First-principles data

Formula & Space group & System & Theory & Remark & Result & expt. \\
\hline
HoH2O2Cl & P2_1/m, monoclinic & - & mBEEF & - & maximum site-projected spin moment 3.851 μ_B & - \\
rubidium magnesium chromium fluoride (RbMgCrF6) & P312, trigonal & (11-20)-oriented surface, 10.5 Å thick film & HSE06 & - & maximum site-projected spin moment 2.583 μ_B & - \\
U2O2Te & I4/mmm & (101) surface, 7.4 Å film & PBEsol+SOC & - & maximum site-projected spin moment 2.339 μ_B; maximum on-site orbital magnetic moment (absolute value) 2.982 μ_B & - \\
In2MnZr2Se6 & C2/m & (010) surface, 11.3 Å film & r2SCAN & - & maximum site-projected spin moment 4.358 μ_B & - \\
Al15SiP12As4 & Imm2 & - & r2SCAN & doubtful & maximum site-projected spin moment 0.067 μ_B & - \\
two-layer pseudowollastonite (calcium metasilicate) & C2/c, monoclinic & Zr_Ca (site 2 of 2), sublattice concentration 1/6 & HSE06 & doubtful: two programs disagree under PBEsol & maximum site-projected spin moment 1.077 μ_B & - \\
SeS2 (selenium disulfide) & P1, triclinic & In_Se (site 1 of 2), sublattice concentration 1/12 & mBEEF & - & maximum site-projected spin moment 0.178 μ_B & - \\
manganese nitride (Mn3N) & P-6m2, hexagonal & (11-20)-oriented surface, 5.1 Å thick film & HSE06 & doubtful: the result may owe much to the strain of another method's geometry & maximum site-projected spin moment 4.230 μ_B & - \\
thallium rhenium chloride (Tl2ReCl6) & Fm-3m, cubic & - & r²SCAN+rVV10 & not the ground state & maximum site-projected spin moment 2.022 μ_B & - \\
gamma-CuMoO4 & P-1 & - & PBEsol & - & maximum site-projected spin moment 0.546 μ_B & - \\
Li2MnF5 & P-1 & - & PBEsol+U & - & maximum site-projected spin moment 3.768 μ_B & - \\
TiTaO4 & P2/c & (001) surface, 5.0 Å film & PBEsol+U & - & maximum site-projected spin moment 0.540 μ_B & - \\
TaMoS2Te2 & P3m1 & - & HISS & - & maximum site-projected spin moment 0.516 μ_B & - \\
γ-VH2 & Fm-3m & neutral O interstitial, 24-atom cell & HSE06 & doubtful: the result may have an error that comes from the set-up or the analysis & maximum site-projected spin moment 1.256 μ_B & - \\
cobalt manganese oxide (Co2Mn3O8) & C2/m, monoclinic & - & HLE16 & - & maximum site-projected spin moment 3.594 μ_B & - \\
CuBC4N4 (copper(I) tetracyanoborate) & P-43m, cubic & In_Cu, sublattice concentration 1/4 & r2SCAN & doubtful: the result may have an error that comes from the set-up or the analysis & maximum site-projected spin moment 0.080 μ_B & - \\
SrHI & - & Se substituting for I in a sheet, 1 in 8 & r2SCAN & doubtful: two programs disagree under PBEsol & maximum site-projected spin moment 0.658 μ_B & - \\
Ni3V2O8 & Cmce & - & AM05+U & - & maximum site-projected spin moment 1.768 μ_B & ordered moment = 2.28 μB (single crystal, for Ni, 0.1 K, single-crystal neutron diffraction) \\
UOS (uranium oxysulfide) & P4/nmm, tetragonal & - & r2SCAN & - & maximum site-projected spin moment 1.981 μ_B & ordered moment = 1.9 μB (for U, 4.2 K, neutron diffraction at liquid-helium temperature) \\
yttrium molybdenum oxide (YMoO4) & I4_1/amd, tetragonal & - & MS0 & - & maximum site-projected spin moment 0.730 μ_B & - \\
cesium lithium chromium bromide (Cs2LiCrBr6) & P-3m1, trigonal & (10-10)-oriented surface, 12.9 Å thick film & vdW-DF2 & - & maximum site-projected spin moment 2.848 μ_B & - \\
KVS2O8 & R-3, rhombohedral & - & r2SCAN & - & maximum site-projected spin moment 1.675 μ_B & - \\
intermetallic Ce2Pd4PtGa3 & P-4m2, tetragonal & - & PBEsol & - & maximum site-projected spin moment 0.465 μ_B & - \\
Sc5Co4Sn & P4/mmm & (110) surface, 8.7 Å film & PBEsol & doubtful & maximum site-projected spin moment 0.141 μ_B & - \\
CrSbS3 & Pnma & - & LDA & - & maximum site-projected spin moment 3.226 μ_B & ordered moment = 2.37 μB (for Cr, neutron powder diffraction) \\
copper nickel tin oxide (Cu2NiSnO4) & P2/m, monoclinic & - & r2SCAN & - & maximum site-projected spin moment 1.661 μ_B & - \\
strontium gold phosphide (Sr8AuP5) & I-4, tetragonal & neutral V_Sr (site 1 of 2), 28-atom host supercell & r2SCAN & doubtful & maximum site-projected spin moment 0.468 μ_B & - \\
CaCoF5 & C2/c & - & SOGGA & not the ground state & maximum site-projected spin moment 3.113 μ_B & - \\
Cr2Cu2SbS6 & C2/m, monoclinic & - & HSE06 & - & maximum site-projected spin moment 2.976 μ_B & - \\
yttrium lead nitride (Y15PbN16) & Im-3m, cubic & - & MS0 & doubtful & maximum site-projected spin moment 0.172 μ_B & - \\
Ta2VO6 & P42/mnm & - & sX-LDA & not the ground state & maximum site-projected spin moment 2.654 μ_B & - \\
Na2CrF4 & P21/c & (010) surface, 4.7 Å film & vdW-DF-C09 & - & maximum site-projected spin moment 3.707 μ_B & - \\